Calculated properties

## Nb5Dy6S16 (No. 8)
DFT-r2SCAN results
cell volume per atom: 19.3 Å3/atom

## Ta4Cs2O11 (No. 44)
DFT-r2SCAN results
cell volume per atom: 17.3 Å3/atom

## NiU2C2 (No. 139), treated as non-magnetic
DFT-r2SCAN results
cell volume per atom: 14.0 Å3/atom

## Bi2Pb2Se5 (No. 164)
r²SCAN+rVV10 results
cell volume per atom: 29.0 Å3/atom

## WVC2 (No. 194)
DFT-r2SCAN results
cell volume per atom: 9.6 Å3/atom

## Ti2Na2TeO8 (No. 12)
DFT-r2SCAN results
cell volume per atom: 12.9 Å3/atom

## Nb2SiTe4 (No. 14), treated as non-magnetic
r²SCAN+rVV10 results
cell volume per atom: 26.1 Å3/atom

## ScLiI4 (No. 5)
DFT-PBE results
cell volume per atom: 68.2 Å3/atom

## Zn2TeCl2 (I-4m2)
r²SCAN+D4 results
cell volume per atom: 25.7 Å3/atom

## CN2S2Cl2 (No. 61)
rev-vdW-DF2 results
cell volume per atom: 19.1 Å3/atom

## Ag2Li3NaS3 (No. 40)
DFT-PBE results
cell volume per atom: 19.5 Å3/atom

## Mn2GeRuO6 (No. 146)
r²SCAN+U results
cell volume per atom: 10.7 Å3/atom

## Ni3Ba4O9 (No. 5)
r²SCAN+U results
cell volume per atom: 14.3 Å3/atom

## BaPt2As2 (I4/mmm)
DFT-r2SCAN results
cell volume per atom: 21.0 Å3/atom

## FeRu2Si2 (C2/m)
DFT-PBE results
cell volume per atom: 12.4 Å3/atom

## B2As (No. 12)
DFT-r2SCAN results
cell volume per atom: 13.1 Å3/atom

## ZrCuNaSe3 (No. 62)
DFT-r2SCAN results
cell volume per atom: 22.5 Å3/atom

## manganese aluminum oxide spinel
r²SCAN+U results
cell volume per atom: 9.9 Å3/atom

## VMgCsF6 (No. 74)
r²SCAN+U results
cell volume per atom: 15.4 Å3/atom

## GaZr2 (No. 140)
DFT-PBE results
cell volume per atom: 20.5 Å3/atom
experiment: volume 20.39 Å³/atom (diffraction)

## LuSCl (Pmmn)
r²SCAN+rVV10 results
cell volume per atom: 25.1 Å3/atom

## MgYNaSe3 (No. 160)
r²SCAN+rVV10 results
cell volume per atom: 25.6 Å3/atom

## WMn2B2 (P4/m)
DFT-r2SCAN results
cell volume per atom: 9.9 Å3/atom

## HgBO2 (No. 2)
r²SCAN+rVV10 results
cell volume per atom: 14.6 Å3/atom